First-principles data

Crystal  Space group  Case  Theory  Remark  Result  experiment
Nb$_{3}$W$_{2}$V  P4/mmm  -  SevenNet-0 (machine-learned potential)  -  volume 17 Å³/atom  -
cubic perovskite KZnF$_{3}$  -  -  optB88-vdW  -  volume 14 Å³/atom  volume = 13.29 Å³/atom (diffraction)
CaSn2Se2S  Amm2  -  LDA  doubtful: it includes the strain energy of another functional's geometry  energy of mixing from CaSn2S3 and CaSn2Se3 in the I4/mmm structure 6.121 meV/atom  -
MgPb$_{4}$Te$_{2}$S$_{2}$Se  C2/m  -  GGA-PBEsol  -  volume 28 Å³/atom  -
Tl2SBr6  Fm-3m  -  HSE  -  energy of formation -0.4 eV/atom  -
TeO$_{2}$  P2$_{1}$2$_{1}$2$_{1}$  -  r²SCAN  -  shear modulus (Hill average) 29.70 GPa; Young's modulus (Hill average) 65.92 GPa; Poisson's ratio (Hill average) 0.110; longitudinal speed of sound in a polycrystal 3.467 km/s; transverse speed of sound in a polycrystal 2.296 km/s  TeO2 (P41212): Young's modulus = 45 GPa, transverse speed of sound = 0.617 km/s (slow shear mode); TeO2 (paratellurite, P41212): shear modulus = 19 GPa (298 K, isotropic average); TeO2 (tetragonal, P41212): Poisson's ratio = 0.31 (298 K, Hill average from single-crystal constants, ultrasonic pulse), longitudinal speed of sound = 3.472 km/s (293 K, Hill average from single-crystal constants, ultrasonic pulse)
SrZnSbH  P3m1  -  GGA-PBEsol  -  bulk modulus 48 GPa  -
PtTe  R-3m  +0.8% biaxial strain in the (0001) plane  HSE06+D3(BJ)  -  density of states within about 0.2 eV of the Fermi level 0.368 states/eV per atom; mean Fermi velocity 10.10 10⁵ m/s; energy relative to the unstrained cell 1.536 meV/atom; mean in-plane stress, positive in tension 1.378 GPa  -
SrZn2Bi2  C2/m  -  SevenNet-l3i5 (machine-learned potential)  -  highest zone-centre vibration of the computed cell 121.3 cm⁻¹  -
Pb2Cd2Se3Te  Pm  -  HSE  -  computed band gap 1.3 eV  -
ordered SrPdSb$_{0.5}$As$_{0.5}$  C2/m  -  vdW-DF2  doubtful  density of states within about 0.4 eV of the Fermi level 0.737 states/eV per atom  -
Cu$_{2}$Se  C2/m  -  TASK  -  computed band gap 0.0 eV  Cu2Se (fluorite, Fm-3m): band gap = 1.2 eV (300 K, direct, uncertain)
monoclinic HfO$_{2}$  P2$_{1}$/c  under an applied pressure of 2 GPa  RS-DDH  -  computed smallest direct gap 6.219 eV  HfO2 (monoclinic, P21/c) at ambient pressure: smallest direct gap = 5.61 eV (powder, 300 K, diffuse reflectance)
FeNbO$_{4}$  Pnc2  -  r²SCAN  not the ground state  net moment 0.8 μB/atom  -
SrAgPt2Sn  I-4m2  -  GGA-PBEsol  -  lowest optical phonon at the zone centre (negative if imaginary) 66.96 cm⁻¹; resistivity from phonons at 300 K (in the basal plane) 17.16 μΩ cm; resistivity from phonons at 300 K (along c) 17.84 μΩ cm; electron-phonon coupling constant λ 0.389; electrons' mean free path at 300 K 8.583 nm  -
LuMgNO  P4/mmm  -  GGA-PBEsol  doubtful: two programs disagree under PBEsol  mean electronic relative permittivity 7.530; long-wavelength refractive index (mean over directions) 2.744  -
MgPbHg2S4  I-42m  -  PET-OMAD-S (machine-learned potential)  without LO-TO splitting  top optical phonon 326 cm-1  -
ZrTe  P-6m2  -  GGA-PBEsol  without LO-TO splitting  top optical phonon 211 cm-1  -
AlIn3Si2S2  C2  -  r²SCAN  -  volume 26 Å³/atom  -
ordered Ga$_{0.5}$Al$_{0.5}$Se$_{0.5}$S$_{0.5}$  P3m1  -  rev-vdW-DF2  -  bulk modulus 31 GPa  -
Zn  Fm-3m  -  LDA  -  volume 13 Å³/atom  Zn (P63/mmc): volume = 15.21 Å³/atom (diffraction)
NiCuAl$_{2}$  P4/mmm  -  HSE  without LO-TO splitting  top optical phonon 343 cm-1  -
ordered RbCd$_{0.5}$Zn$_{0.5}$F$_{3}$  Fm-3m  -  BEEF-vdW  -  energy of formation -2.6 eV/atom  -
Cd$_{2}$AlPN$_{4}$  Pmn2$_{1}$  -  GGA-PBEsol  -  energy of formation -0.5 eV/atom  -